Task: estimate the GGA-PBEsol result for the (001) surface plane of C49 HfSi₂ (Cmcm) (3.6 Å thick layer).
Answer: surface energy σ 1.8 J m⁻²

Task: estimate the GGA-PBE result for the (100) surface plane of ordered Sn₀.₅Ge₀.₅O₂ (Cmmm) (6.5 Å thick layer) (remark: doubtful: it includes the strain energy of another functional's geometry).
Answer: surface energy σ 0.8 J m⁻²

Task: estimate the GGA-PBEsol result for Al_{Co}× in CoAl intermetallic (R3̄m) (simulation box of 32 atoms).
Answer: average outward breathing displacement of the defect's nearest neighbours 0.040 Å and maximum atomic displacement in the host lattice 0.114 Å

Q: What does r²SCAN give for indium aluminum gallium phosphide (In₈AlGa₃P₁₂) (P1) (remark: doubtful: it includes the strain energy of another functional's geometry)?
A: The enthalpy of formation is -0.4 eV atom⁻¹.

Task: estimate the PET-OMat-S (machine-learned potential) result for the (010) surface plane of cobalt nickel silicide (CoNiSi) (Pnma) (7.3 Å thick layer).
Answer: surface energy σ 2.3 J m⁻²

Task: estimate the PBE0@PBE result for a sheet of Ge2SSe (P21/m) (1 layer).
Answer: calculated minimum direct energy gap 2.407 eV
In experiments on bulk Ge2SSe (alloy, Pnma), the smallest direct gap is 1.38 eV (polarised absorption and photoreflectance).

Q: What does r²SCAN+SOC give for the (100) surface of Mg3Zn2HgO6 (C2) (14.7 Å film)?
A: The EA is 4.5 eV.

Task: estimate the GGA-PBE result for V_{Al}× (site 4 of 4) in RhCu₃Al₈ intermetallic (C2) (simulation box of 36 atoms).
Answer: electronic DOS in a window of about ±0.4 eV centered on the Fermi energy 0.381 states/eV per atom

Q: What does GGA-PBE give for Bi_{Ni} in Ni₂SiO₄ (Fd3̄m) (1/8 substitution)?
A: The substitutional energy is 1.5 eV.

Q: What does PBE+D3(BJ) give for a (111) slab of LuGa₃ intermetallic (≈10 Å thick, Ga → Tl substitution at the outermost Ga sites)?
A: The vacuum work function is 4.0 eV.

Q: What does GGA-PBE give for the (112̄0) surface plane of CoAg intermetallic (R3̄m) (8.1 Å thick layer)?
A: The avg. NN distance r_NN is 2.505 Å, the geometric slab thickness excluding atomic radii is 7.118 Å and the min. internuclear distance is 2.286 Å.

Task: estimate the r²SCAN result for a neutral Mn vacancy in InMnO3 (P63/mmc) (30-atom cell, from the pure elements) (remark: not the ground state; doubtful: it includes the strain energy of another functional's geometry).
Answer: defect formation energy 4.9 eV

Task: estimate the rSCAN result for ordered AlAs₀.₅Sb₀.₅ (R3m).
Answer: calculated largest energy gap near the Fermi level 0.864 eV and calculated energy of the lowest unoccupied state relative to the highest occupied state 0.864 eV

Q: What does PET-MAD-S 1.6 (machine-learned potential) give for the (010) surface plane of ordered InBr₀.₅I₀.₅ (Amm2) (9.3 Å thick layer)?
A: The surface energy σ is 0.1 J m⁻².

Q: What does SCAN give for Pd substituting for Pt in L10 PtZn (P4/mmm) (25% Pd)?
A: The electronic DOS in a window of about ±0.4 eV centered on the Fermi energy is 0.199 states/eV per atom.

Q: What does DFT-LDA give for a (0001) slab of Co (~10 Å thick)?
A: The vacuum work function is 5.0 eV.

Task: estimate the PET-MAD-S 1.6+D3(BJ) (machine-learned potential) result for ordered Bi₂Te₀.₅Se₂.₅ (R3m).
Answer: bulk modulus 35 GPa

Q: What does GGA-PBE give for Mg₃CdH₆F₂ (Amm2) (remark: doubtful: it includes the strain energy of another functional's geometry)?
A: The energy of mixing ΔE_mix (reference states: Mg₃CdF₈ and Mg₃CdH₈, both in space group Cmmm) is -9.993 meV atom⁻¹.

Q: What does GGA-PBEsol give for a neutral Mg-on-Ir antisite in MgIr2O4 (Fd-3m) (28-atom cell)?
A: The average outward breathing displacement of the defect's nearest neighbours is 0.038 Å and the maximum atomic displacement in the host lattice is 0.068 Å.

Q: What does PET-OMat-S+D3(BJ) (machine-learned potential) give for Fe_{W} (site 1 of 4) in ordered WS₁.₇₅Se₀.₂₅ (P3m1) (1/16 substitution)?
A: The substitutional energy is 2.3 eV.

Task: estimate the HSE result for chalcopyrite-type CuPN₂.
Answer: calculated bandgap energy 3.3 eV

Task: estimate the GGA-PBEsol result for the (100) surface plane of CoFe intermetallic (Cmmm) (7.0 Å thick layer).
Answer: avg. NN distance r_NN 2.361 Å, geometric slab thickness excluding atomic radii 5.486 Å and min. internuclear distance 2.338 Å

Task: estimate the GGA-PBE result for the (100) surface of HfTiO4 (P-421m) (9.3 Å film).
Answer: valence band maximum below the vacuum level 7.6 eV

Q: What does MACE-MPA-0 (machine-learned potential) give for Ta_{Mo} in niobium molybdenum selenide (NbMoSe₄) (P6̄m2) (1/4 substitution) (remark: doubtful: it includes the strain energy of another functional's geometry)?
A: The substitutional energy is -0.4 eV.